Simulation summary

We ran DFT (r2SCAN) on Sn₂Te₅ [C2/m, no. 12] and found that its density is 5.64 g/cc, its ΔE vs. competing phases is 58 meV/atom and its E_coh per atom is 2.64 eV atom⁻¹.

We ran r²SCAN+rVV10 on the (310) facet of Ti₃GaN₄ [Pm3̄m, no. 221] and found that its surface formation energy is 1.64 J m⁻².

We ran DFT (r2SCAN) on WC-type CrC and found that its V/N is 8.2 Å³ per atom.

We ran RPA, on RPBE's structures on the (101) facet of Rh₃SrSi₂ [Imma, no. 74] and found that its H adsorption energy (RPA) is -0.72 eV.

We ran r²SCAN+rVV10 on BiNd [Fm3̄m, no. 225] and found that its V/N is 34.0 Å³ per atom. Experiment gives it a volume of 33.14 Å³/atom (diffraction).

When CrP2O7 [P21] is calculated with r²SCAN+U+rVV10, the magnetic moment is 0.20 μB per atom.

We ran DFT (r2SCAN) on Nb₂Si [Pnma, no. 62] and found that its bulk modulus K is 197 GPa.

We ran DFT (r2SCAN) on the (101) facet of YRb₃F₆ [I4/mmm, no. 139] (alternative slab cut) (remark: perhaps lowered by a distortion) and found that its surface formation energy is 0.48 J m⁻².